Simulation summary

BeMgZnTe$_3$ in P3m1 / DFT-PBEsol / elastic constant C13: 28.25 GPa / elastic constant C33: 94.16 GPa / elastic constant C44: 15.58 GPa / Poisson's ratio (Hill average): 0.311 / longitudinal speed of sound in a polycrystal: 3.911 km/s / transverse speed of sound in a polycrystal: 2.046 km/s
B3 BeSe, -0.75% biaxial strain in the (001) plane / GFN1-xTB (tight binding) / energy relative to the unstrained cell: 1.013 meV/atom / mean in-plane stress, positive in tension: -1.294 GPa
rock-salt TiC, +2.4% biaxial strain in the (001) plane / DFT-PBEsol / density of states within about 0.2 eV of the Fermi level: 0.153 states/eV per atom / mean Fermi velocity: 5.566 10⁵ m/s / Drude plasma energy (mean over directions): 3.535 eV / Drude plasma energy (in the basal plane): 3.574 eV / Drude plasma energy (along c): 3.455 eV / resistivity times mean free path, ρλ (mean over directions): 24.15 10⁻¹⁶ Ω m²
Li$_5$Sn$_2$ in R-3m / PET-OMat-S (machine-learned potential) / formation energy: -0.4 eV/atom [experiment: formation enthalpy -282 kJ/mol, or -0.417 eV/atom (δ)]
MgCdGe$_2$O$_6$ in R3 / DFT-PBEsol / volume: 11 Å³/atom
GaB$_2$N$_2$P in I-4m2, +2.4% biaxial strain in the (001) plane / DFT-PBEsol / lattice constant a: 3.047 Å / lattice constant c: 12.73 Å / density: 4.224 g/cm³ / mean distance to the nearest neighbour: 1.797 Å / shortest distance from P to its first shell of neighbours: 1.922 Å / longest distance from P to its first shell of neighbours: 1.922 Å
Au3Pb in Pm-3m / PET-OMAD-S (machine-learned potential) / lowest optical phonon at the zone centre (negative if imaginary): 43.44 cm⁻¹
LiRhO$_2$ in R-3m / DFT-PBEsol / calculated smallest direct gap: 1.033 eV
CuZnP in F-43m / PET-OMat-S (machine-learned potential) / formation energy: -0.1 eV/atom
KNaTe in P4/nmm / DFT-PBEsol / mean electronic relative permittivity: 4.375 / long-wavelength refractive index (mean over directions): 2.092
anti-NiAs-type NbN, at 4 GPa / DFT-PBEsol / resistivity times mean free path, ρλ (in the basal plane): 23.85 10⁻¹⁶ Ω m² / resistivity times mean free path, ρλ (along c): 15.93 10⁻¹⁶ Ω m²
ScAuGe in P63mc / AM05 (remark: doubtful) / density of states within about 0.2 eV of the Fermi level: 0.193 states/eV per atom
hexagonal diamond Si, +0.8% uniaxial strain along [11-20] / DFT-PBE / calculated band gap: 0.3 eV [experiment: unstrained Si (4-layer polytype, P63/mmc): band gap 1.2 eV (optical transmission)]
ScP$_2$ in P6/mmm / DFT-r2SCAN / resistivity times mean free path, ρλ (in the basal plane): 6.295 10⁻¹⁶ Ω m² / resistivity times mean free path, ρλ (along c): 16.54 10⁻¹⁶ Ω m²
Ti2AlN in P63/mmc, -1% biaxial strain in the (0001) plane / BLYP / volume: 14 Å³/atom
NaCl-type YAs / DFT-PBE / volume: 25 Å³/atom [experiment: volume 24.21 Å³/atom (diffraction)]
Al$_3$NP$_2$ in P3m1 / DFT (LDA) (remark: without LO-TO splitting) / highest zone-center phonon: 682 cm-1
AuPd2In in P-3m1 / DFT-r2SCAN / formation energy: -0.2 eV/atom
Ti$_2$Ag in I4/mmm / DFT-PBEsol / volume: 17 Å³/atom
zinc-blende ZnS in F-43m, +1% biaxial strain in the (001) plane / DFT-HSE06 / calculated band gap: 3.4 eV [experiment: unstrained ZnS (sphalerite, F-43m): band gap 3.6 eV]
C54 NbSi$_2$ / DFT-PBEsol / volume: 14 Å³/atom [experiment: NbSi2 (P6222): volume 14.60 Å³/atom (diffraction)]
ScB$_2$C$_2$ in P4/mbm / DFT-PBEsol / formation energy: -0.4 eV/atom
rock-salt HfC in Fm-3m / DFT-PBE / density of states within about 0.2 eV of the Fermi level: 0.141 states/eV per atom / Drude plasma energy (mean over directions): 3.533 eV / resistivity times mean free path, ρλ (mean over directions): 27.48 10⁻¹⁶ Ω m²
hexagonal GaP / DFT-PBEsol (remark: doubtful) / mean electronic relative permittivity: 10.46 / long-wavelength refractive index (mean over directions): 3.234 [experiment: GaP (F-43m): electronic permittivity 9.11 (300 K), refractive index 3.02]